Calculated properties

Within r2SCAN+rVV10, the (105) surface of Cu4ZrTe4 (space group I-42m) is found to have an E_surf of 0.62 J/m². Within r2SCAN+rVV10, AuI (gold monoiodide) (space group #138) is found to have a shear modulus G of 8 GPa and a Young's modulus of elasticity of 21 GPa. Within r2SCAN, NiAs-type ScTe (space group P63/mmc) is found to have an average volume per atom of 25.7 Å^3/atom. Within HSE06, Ba2InO3F (space group #129) is found to have a calculated energy gap of 3.63 eV. Experimentally, it has a band gap of 4.28 eV (powder, diffuse reflectance). The (10-14) face of AlTiN2 (space group #166) was studied in r2SCAN, where its E_surf equals 1.51 J/m². The (130) surface of Hf3CuO (space group Cmcm) was studied in r2SCAN+rVV10, where its WF equals 3.93 eV. Within HSE06, Rb2SnO3 (space group Cmcm) is found to have a calculated energy gap of 3.93 eV. Within HSE06, Hg3Te2S (space group Imm2) is found to have a calculated energy gap of 0.00 eV. The point defect V_Ni⁰ in SrNi3 (space group #166) was studied in r2SCAN, where its change in total supercell magnetisation on introducing a vacancy equals -0.02 μ_B. Mg2Cd2TeSe3 (space group #5) was studied in r2SCAN+rVV10, where its shear modulus G equals 15 GPa and its Young's modulus of elasticity equals 41 GPa. Within r2SCANh, TlSbTe2 (thallium antimony telluride) (space group #166) is found to have an enthalpy of formation of -0.25 eV atom⁻¹. Within r2SCAN, the (201) face of pyrite cobalt disulfide is found to have an E_surf of 0.84 J/m². Al4SnC4 (space group #186) was studied in HSE06, where its magnetization M equals 0.00 μB/atom. Within HSE06, CdAsP (space group #24) is found to have a calculated energy gap of 1.17 eV. The (010) face of Cu12Sb3AsS16 (space group #38) was studied in r2SCAN, where its WF equals 5.35 eV. Within r2SCAN+rVV10, the (10-17) face of InSnTe2 (space group #166) is found to have a WF of 4.40 eV.